Calculated properties

ordered CrP0.5As0.5 in P-6m2 by PW91 → magnetic moment 1.09 μB/atom
K5Mn2Tl11 in Amm2 by GGA-PBE → magnetic moment 0.42 μB/atom
FePtNi3 in I4mm by MS2 → magnetic moment 1.09 μB/atom
Co2P in Fm-3m, on the lattice of Ir2P by GGA-PBEsol → magnetic moment 0.00 μB/atom
Fe3PdN in Pm-3m by GGA-PBE → magnetic moment 1.64 μB/atom
L10 CoPt in P4/mmm by WC → magnetic moment 1.10 μB/atom [observed: net moment = 1.2 μB/atom]
Mn3Tl2Te6O18 in P-1 by r²SCAN → magnetic moment 0.17 μB/atom
NaFeO2 in C2/m, +2% biaxial strain parallel to (001) by PBE+U → magnetic moment 0.00 μB/atom [observed: unstrained NaFeO2 (R-3m): saturation moment per atom = 1.25 μB (in a saturating field, pulsed-field magnetization to 25 T)]
Co6Al2C in P4/mmm by GGA-PBEsol → magnetic moment 0.44 μB/atom
Cs3CrF7 in P4/mbm by PBE+U → magnetic moment 0.18 μB/atom
Fe3Mn2Ni in P4/mmm by WC → magnetic moment 1.47 μB/atom
HfVO4 in R-3m by vdW-DF → magnetic moment 0.17 μB/atom
Ni3SeO6 in R3 by GGA-PBEsol (remark: not the ground state) → magnetic moment 0.59 μB/atom
Ba2FeTaO6 in P4/mmm, +1.5% [001]/[110] shear strain by LAK → magnetic moment 0.49 μB/atom
KCuNiO2 in Cmcm by PBE+U → magnetic moment 0.40 μB/atom
MnHg2Ga2 in Fmmm by GGA-PBE (remark: not the ground state) → magnetic moment 0.24 μB/atom
CoNiO4, isolated sheet, uniaxial strain εxx = -1%, x ∥ shortest lattice vector by GGA-PBE → magnetic moment 0.17 μB/atom
BaSrLaRuO6 in R3, -4.5% biaxial strain parallel to (0001) by GGA-PBE → magnetic moment 0.30 μB/atom
W2Co3Si in P63/mmc by GGA-PBE → magnetic moment 0.00 μB/atom
Gd4AgCoO8 in Cmmm by PBE+U → magnetic moment 2.14 μB/atom
Pb4MnS2Te3 in C2/m, +3% biaxial strain parallel to (001) by GGA-PBE → magnetic moment 0.50 μB/atom
WHfV2O8 in Cmmm, spins alternating (001) planes by vdW-DF → magnetic moment 0.00 μB/atom
MnFePtNi in Pmmm, +1.5% uniaxial strain along [100] by TPSS → magnetic moment 1.82 μB/atom
GdCoGeSi2 in Cmmm by PBE+U → magnetic moment 1.44 μB/atom